DFT results

Q: What does MS2 give for a two-dimensional structure of rhombohedral SnZnSSe (space group R3m) (3 ML) (remark: doubtful)?
A: The ionization potential (IP) is 4.93 eV.

Q: What does PBEsol+D3 give for a two-dimensional structure of 1T-SnSSe (2 ML) (remark: doubtful)?
A: The ionization potential (IP) is 6.65 eV.

Q: What does rVV10 give for a sheet of 2H-WTe2 (space group P63/mmc) (2 layers)?
A: The ionization potential (IP) is 4.79 eV.

Q: What does PBEsol give for the (110) surface plane of zinc-blende GaN (space group F-43m) (film thickness 11.1 Å)?
A: The ionization potential (IP) is 5.81 eV.
In the lab, GaN (P63mc) shows an ionisation energy of 7.5 eV (p-type; sum of electron affinity and band gap).

Q: What does PBEsol give for the (10-10) surface plane of wurtzite CdS (space group P6_3mc) (film thickness 10.7 Å)?
A: The ionization potential (IP) is 5.92 eV.
When CdS (P63mc) is measured, the ionisation energy is 7.26 eV (photoemission).

Task: estimate the PW91 result for a (100) slab of InGaAlAs3 (~8 Å slab cut parallel to {100} of the tetragonal parent structure, with Sb occupying the outermost As sites).
Answer: ionization potential (IP) 4.36 eV

Task: estimate the PBE result for the (11-20) surface plane of ferroelectric LiNbO3 (space group R3c) (film thickness 5.1 Å).
Answer: ionization potential (IP) 6.40 eV

Task: estimate the PBEsol result for the (001) surface plane of orthorhombic BaAg2TiSe4 (space group I222) (film thickness 4.2 Å).
Answer: ionization potential (IP) 5.64 eV

Task: estimate the PBEsol result for the (11-20) surface of Ga2AlAs3 (space group P3m1) (4.0 Å film).
Answer: ionization potential (IP) 5.39 eV

Q: What does HSE06 give for a two-dimensional structure of monoclinic ordered BiSbTe2.5Se0.5 (space group Cm) (2 ML) (remark: doubtful)?
A: The ionization potential (IP) is 5.36 eV.

Task: estimate the PBE+SOC result for a two-dimensional structure of hexagonal WS2 (space group P6_3/mmc) (3 ML).
Answer: ionization potential (IP) 5.14 eV
Measurements on WS2 (R3m) find an ionisation energy of 5.74 eV (film, 1 layer).

Task: estimate the HSE06@PBE result for the (001) surface plane of rock-salt YN (space group Fm-3m) (film thickness 9.7 Å).
Answer: ionization potential (IP) 3.89 eV

Q: What does HSE06@PBE give for the (010) surface plane of monoclinic LiPbOI (space group C2/m) (film thickness 6.1 Å)?
A: The ionization potential (IP) is 6.34 eV.

Q: What does revTPSS give for a sheet of 3R-MoSSe (space group R3m) (3 layers) (remark: doubtful)?
A: The ionization potential (IP) is 3.82 eV.

Q: What does r2SCAN give for the (110) surface plane of stishovite (SiO2) (space group P4_2/mnm) (film thickness 11.9 Å)?
A: The ionization potential (IP) is 8.32 eV.
As measured, SiO2 (amorphous) has an ionisation energy of 9.4 eV.

Task: estimate the rSCAN result for a two-dimensional structure of rhombohedral ordered TiNCl0.5Br0.5 (space group R3m) (2 ML) (remark: doubtful).
Answer: ionization potential (IP) 5.92 eV

Task: estimate the r2SCAN+D4 result for the (010) surface of In2GaSb2As (space group Imm2) (13.3 Å film).
Answer: ionization potential (IP) 4.63 eV

Task: estimate the PBE result for the (001) surface plane of monoclinic ordered Hf0.5Ti0.5O2 (space group P2_1) (film thickness 10.1 Å).
Answer: ionization potential (IP) 4.44 eV

Task: estimate the PBE0@PBE result for the (100) surface plane of tetragonal SnSi2Ge3 (space group I-4m2) (6.1 Å thick hydrogen-passivated film).
Answer: ionization potential (IP) 5.17 eV

Q: What does PW91 give for a (11-20) slab of ordered Sc0.5Al0.5N (slab thickness ca. 9 Å, Miller indices {110} in the underlying cubic lattice, B substitution at the outermost Al positions)?
A: The ionization potential (IP) is 3.51 eV.

Q: What does HSE06@PBE give for the (001) surface plane of tetragonal Li2PtF6 (space group P4_2/mnm) (film thickness 4.6 Å)?
A: The ionization potential (IP) is 8.32 eV.

Task: estimate the PBEsol+D3(BJ) result for a sheet of AlGaTe2.
Answer: ionization potential (IP) 4.86 eV

Task: estimate the LAK result for the (0001) surface plane of 4H-Ge (6.7 Å thick hydrogen-passivated film).
Answer: ionization potential (IP) 4.85 eV

Q: What does rev-vdW-DF2 give for a two-dimensional structure of monoclinic NiV2O6 (space group C2/m) (2 ML)?
A: The ionization potential (IP) is 6.49 eV.

Task: estimate the HSEsol result for the (110) surface of Pb2SSe (space group P4/mmm) (12.0 Å film).
Answer: ionization potential (IP) 4.77 eV

Task: estimate the HSE06@PBE result for a two-dimensional structure of berndtite (SnS2) (space group P-3m1) (1L).
Answer: ionization potential (IP) 7.32 eV
In experiments on SnS2 (P-3m1), the ionisation energy is 6.44 eV (single crystal, 300 K, slight surface contamination, possible band bending, XPS).

Q: What does HSE06 give for a two-dimensional structure of hexagonal BN (space group P-6m2) (2 ML) (remark: doubtful)?
A: The ionization potential (IP) is 6.68 eV.

Task: estimate the r2SCAN result for the (10-10) surface plane of wurtzite CdO (space group P6_3mc) (film thickness 6.2 Å).
Answer: ionization potential (IP) 6.00 eV

Q: What does PBEsol give for the (010) surface of GaAlS3 (space group C2/m) (3.6 Å film)?
A: The ionization potential (IP) is 5.66 eV.

Q: What does PBE give for the (11-20) surface plane of trigonal ordered Ga0.5Al0.5N (space group P3m1) (film thickness 6.3 Å)?
A: The ionization potential (IP) is 5.83 eV.

Task: estimate the PBEsol result for the (010) surface plane of orthorhombic MgGeN2 (film thickness 16.6 Å).
Answer: ionization potential (IP) 5.54 eV

Task: estimate the r2SCAN result for the (11-20) surface of CuPt-ordered In2AsSb (space group R3m) (4.5 Å film).
Answer: ionization potential (IP) 5.17 eV